According to HSE06+D3, PbHfO4 [I4_1/a] has a theoretical minimum vertical gap between the valence and conduction bands of 3.19 eV, a crystallographic density D_x of 10.68 g cm⁻³ and an energy relative to competing phases of 45 meV atom⁻¹.
At the r2SCAN+D3 level, Cd(OH)2 [P-3m1] shows a theoretical minimum vertical gap between the valence and conduction bands of 2.68 eV.
According to HSE06, YZrO2N [P-3m1] has a theoretical minimum vertical gap between the valence and conduction bands of 3.25 eV.
At the r2SCAN level, Tl2HgF6 [Cmmm] shows a theoretical minimum vertical gap between the valence and conduction bands of 1.90 eV.
At the r2SCAN level, Ba2Cu(PO4)2 [C2/m] shows a theoretical minimum vertical gap between the valence and conduction bands of 1.94 eV.
According to r2SCAN, LiBeAs [R-3m] has a theoretical minimum vertical gap between the valence and conduction bands of 2.54 eV.
At the HSE06 level, YCuTe2 [P3m1] shows a theoretical minimum vertical gap between the valence and conduction bands of 2.10 eV.
According to HSEsol, NaLiAl2Se4 [Pm] has a theoretical minimum vertical gap between the valence and conduction bands of 2.81 eV, a crystallographic density D_x of 3.36 g cm⁻³ and an energy relative to competing phases of 39 meV atom⁻¹.
At the HSE06 level, SrBr2 [P2_1/c] shows a theoretical minimum vertical gap between the valence and conduction bands of 5.70 eV.
At the r2SCAN+U level, Li3Co5O10 [C2/m] shows a theoretical minimum vertical gap between the valence and conduction bands of 1.31 eV.
At the PBE0 level, cubic CsSrCl3 shows a theoretical minimum vertical gap between the valence and conduction bands of 7.23 eV and a crystallographic density D_x of 2.94 g cm⁻³.
According to HSE06+D3, KSbS2 [Fdd2] has a theoretical minimum vertical gap between the valence and conduction bands of 2.52 eV and a crystallographic density D_x of 3.63 g cm⁻³. As measured, KSbS2 (C2/c) has a band gap of 1.67 eV (polycrystal, 300 K, database entry flagged as not calculated) and a density of 3.19 g/cm³ (direct density measurement).
According to HSE06, cubic Rb3Sb [Fm-3m] has a theoretical minimum vertical gap between the valence and conduction bands of 1.40 eV. In experiments on it, the band gap is 1.0 eV (cubic, Li3Bi type, p-type).
According to HSE06, CsAu2As [P41212] has a theoretical minimum vertical gap between the valence and conduction bands of 1.92 eV.
According to HSE06, Cs2SrMgBi2 [Ibam] has a theoretical minimum vertical gap between the valence and conduction bands of 1.42 eV.
At the HSE06 level, Zn2HfTiN4 [Pm] shows a theoretical minimum vertical gap between the valence and conduction bands of 2.78 eV, a crystallographic density D_x of 7.54 g cm⁻³ and an energy relative to competing phases of 38 meV atom⁻¹.
According to HSE06, Th2ICl7 [C2] has a theoretical minimum vertical gap between the valence and conduction bands of 4.13 eV.
According to r2SCAN, CdB2O4 [P21/c] has a theoretical minimum vertical gap between the valence and conduction bands of 3.97 eV.
At the r2SCAN level, NaFeO2 [I-42d] shows a theoretical minimum vertical gap between the valence and conduction bands of 2.78 eV.
According to HSE06, Bi2CdS4 [C2/m] has a theoretical minimum vertical gap between the valence and conduction bands of 2.14 eV.
At the HSE06 level, Al2PbAs2S [R3m] shows a theoretical minimum vertical gap between the valence and conduction bands of 1.96 eV.
According to HSE06, NaAgPdBr6 [R3] has a theoretical minimum vertical gap between the valence and conduction bands of 1.59 eV.
According to r2SCANh, Heusler Ru2TiSn has a theoretical minimum vertical gap between the valence and conduction bands of 0.68 eV and a crystallographic density D_x of 10.12 g cm⁻³.
According to r2SCAN, B2CS [P-4m2] has a theoretical minimum vertical gap between the valence and conduction bands of 2.21 eV.
According to HSE06, Sr2HfSe4 [Pbam] has a theoretical minimum vertical gap between the valence and conduction bands of 1.82 eV.
According to r2SCAN, KVO3 [Pbcm] has a theoretical minimum vertical gap between the valence and conduction bands of 3.46 eV. Measurements on KVO3 (Pbcm) find a band gap of 3.1 eV (powder, 295 K, diffuse reflectance).
According to PBE, BaYCuS3 [Cmcm] has a theoretical minimum vertical gap between the valence and conduction bands of 1.37 eV.
According to r2SCAN+rVV10, Zr2Te3Cl4 [Cm] has a theoretical minimum vertical gap between the valence and conduction bands of 0.75 eV.
According to r2SCAN, Ca2BC2N2(CN) [P1] has a theoretical minimum vertical gap between the valence and conduction bands of 1.53 eV.
According to r2SCAN, LiCuF4 [I4_1md] has a theoretical minimum vertical gap between the valence and conduction bands of 1.44 eV.
According to r2SCAN+rVV10, LiAl(BH4)4 [I-4] has a theoretical minimum vertical gap between the valence and conduction bands of 6.70 eV.
According to r2SCAN0, NaAcF4 [P3] has a theoretical minimum vertical gap between the valence and conduction bands of 10.25 eV, a crystallographic density D_x of 6.11 g cm⁻³ and an energy relative to competing phases of 38 meV atom⁻¹.